Ga3Ti5 (Cmmm) by PET-OMAD-S (machine-learned potential) => lowest optical phonon frequency at Γ (imaginary shown as negative) -34.75 cm⁻¹
BaSeCl (C2/m), at the lattice parameters of BaSCl by r2SCAN meta-GGA => mean nearest-neighbour distance 2.831 Å, average distance from the Se site to its first coordination shell 2.399 Å
body-centered cubic Sn by HSE03 => calculated bandgap energy 0.00 eV; vs measured: Sn (α, Fd-3m): band gap = 0.0 eV (0 K)
Cd2Ge2Sb3P (C2) by r2SCAN meta-GGA => theoretical density 5.481 g/cm3, mean nearest-neighbour distance 2.527 Å, length of lattice vector a 13.31 Å, lattice constant b 6.286 Å, c-axis length 6.191 Å, conventional-cell β 116.4 °
Pd6Zn2B (Fm-3m) by mBEEF => ΔHf -0.44 eV atom⁻¹
hexagonal BiK3 (P6_3/mmc), P = 2 GPa by DFT (PBEsol) => length of lattice vector a 5.875 Å, c-axis length 10.37 Å, theoretical density 3.497 g/cm3, mean nearest-neighbour distance 3.422 Å, shortest Bi nearest-neighbour distance 3.392 Å, maximum first-shell bond length around bismuth 3.806 Å; vs measured: BiK3 (LT, Na3As type, P63/mmc) at ambient pressure: a = 6.191, c = 10.955 Å; BiK3 (hexagonal, P63/mmc) at ambient pressure: density = 2.98 g/cm³ (calculated density)
LaTaO4 (Pbca), +1.2% biaxial strain in the (001) plane by HSE06 hybrid DFT => calculated bandgap energy 4.23 eV
Li2Pt2Ga (Immm) by PET-MAD-S 1.6 (machine-learned potential) (remark: without LO-TO splitting) => top zone-centre optical mode 419 cm⁻¹
C6Cl2N4S2 (P21/c), at 6 GPa by HSE06+D3 => length of lattice vector a 3.426 Å, lattice constant b 7.194 Å, c-axis length 14.73 Å, theoretical density 2.461 g/cm3, mean nearest-neighbour distance 1.428 Å, shortest S nearest-neighbour distance 1.577 Å; vs measured: C6Cl2N4S2 (P21/c): a = 3.842, b = 7.434 Å (single crystal, 293 K, single-crystal X-ray diffraction, on the paper's own axes)
Pd3Cu2In2 (R-3m), -1% biaxial strain in the (0001) plane by HSEsol => DOS near EF (about ±0.2 eV) 0.274 states/eV per atom, E_strain 2.933 meV/atom, average in-plane normal stress (+ tensile, − compressive) -3.106 GPa
NbVCrN3 (I4mm), at the lattice parameters of CrTiNbN3 by DFT (PBEsol) (remark: doubtful) => DOS near EF (about ±0.2 eV) 0.645 states/eV per atom, spin polarization near the Fermi level -15.35 %, max. atomic spin moment ms 2.199 μB, MAE (positive for easy axis) 0.002 meV/atom, magnetocrystalline anisotropy constant K (K > 0 for an easy axis) 0.038 MJ/m³, orbital moment of the most magnetic element -0.035 μB
MnCd3Te4 (R3m), antiferromagnetic order between adjacent (0001) planes by DFT (PBEsol) => magnetic moment per atom 0.00 μB per atom
TaHf4Se8Te2 (P3m1) by SCAN => DOS near EF (about ±0.4 eV) 0.270 states/eV per atom
Hg3BeS4 (P-43m), P = 0.5 GPa by rMGGAC => electron band mass 0.17 m_0
CrLiS2 (P-3m1), at the lattice parameters of LiCrSe2 by PBEsol+DMFT => calculated bandgap energy 1.57 eV
SnNi7 (P-6m2), at the lattice parameters of Ni7Ge by HSE06 hybrid DFT (remark: doubtful: a control may not isolate what it is meant to, or may not be quite as described) => magnetic moment per atom 0.64 μB per atom
Cr2Ti3N4 (C2/m), P = 4 GPa by DFT (PBEsol) => atomic volume 9.4 Å³/atom
W2C (P-31m), under biaxial strain of +1% in the (11-20) plane by r2SCAN meta-GGA => atomic volume 12.7 Å³/atom
PtHf2Si2 (C2/m), at the lattice parameters of Hf2NiSi2 by PET-OMat-S (machine-learned potential) => Voigt–Reuss–Hill shear modulus 89.53 GPa, E_Hill 238.2 GPa, Poisson's ratio from the Hill-averaged bulk and shear moduli 0.330, polycrystalline longitudinal sound velocity 5.230 km/s, shear sound speed (polycrystalline) 2.632 km/s, Debye temperature ΘD from the average sound velocity 351.4 K
C12H14N4O6Cd (P-1) by rVV10 => Voigt–Reuss–Hill shear modulus 7.17 GPa, E_Hill 18.79 GPa, Poisson's ratio from the Hill-averaged bulk and shear moduli 0.311
SnNiRe (P-43m), P = 20 GPa by DFT-LDA => DOS near EF (about ±0.4 eV) 0.904 states/eV per atom, max. atomic spin moment ms 0.000 μB
Al3Cu3Ir2 (P3m1), under biaxial strain of +1% in the (0001) plane by AM05+SOC => calculated bandgap energy 0.00 eV
Ti3WO8 (Immm), (001) in-plane biaxial strain of +2.4%, no out-of-plane cell relaxation by DFT (PBEsol) => calculated bandgap energy 0.00 eV
Re2SSeTe2 (R3m) by r²SCAN+D3(BJ) => ΔHf -0.01 eV atom⁻¹
Cs2NaSbClF5 (I4mm) by r2SCAN meta-GGA => atomic volume 20.9 Å³/atom
NiHgC6N6 (Fm-3m) by r2SCAN meta-GGA => calculated bandgap energy 2.99 eV
AgF, two-dimensional crystal, under an in-plane biaxial strain of +2% by HSE06 hybrid DFT => ionization potential 6.69 eV
ZnSrAsH (R-3m) by MACE-MPA-0 (machine-learned potential) => Voigt–Reuss–Hill shear modulus 36.55 GPa, E_Hill 88.57 GPa, elastic stiffness c11 99.47 GPa, elastic stiffness c12 30.13 GPa, elastic stiffness c13 25.31 GPa, elastic stiffness c33 100.1 GPa
GaInTa4 (C2/m), under biaxial strain of +2% in the (001) plane by CHGNet 0.3.0 (machine-learned potential) (remark: doubtful: it relaxed to a cell whose proportions differ from the given one's by over 8%) => atomic volume 18.4 Å³/atom
Fe2CeBaO6 (P4/mmm) by DFT (PBEsol) (remark: doubtful) => magnetic moment per atom 0.52 μB per atom
Cu3AsS2Se2 (Fmm2), under biaxial strain of +2.4% in the (100) plane by r2SCAN meta-GGA => length of lattice vector a 7.443 Å, lattice constant b 7.887 Å, c-axis length 11.05 Å, theoretical density 4.991 g/cm3, mean nearest-neighbour distance 2.328 Å, shortest Se nearest-neighbour distance 2.422 Å
CuLa3 (P4/mmm) by DFT (PBEsol) => atomic volume 28.2 Å³/atom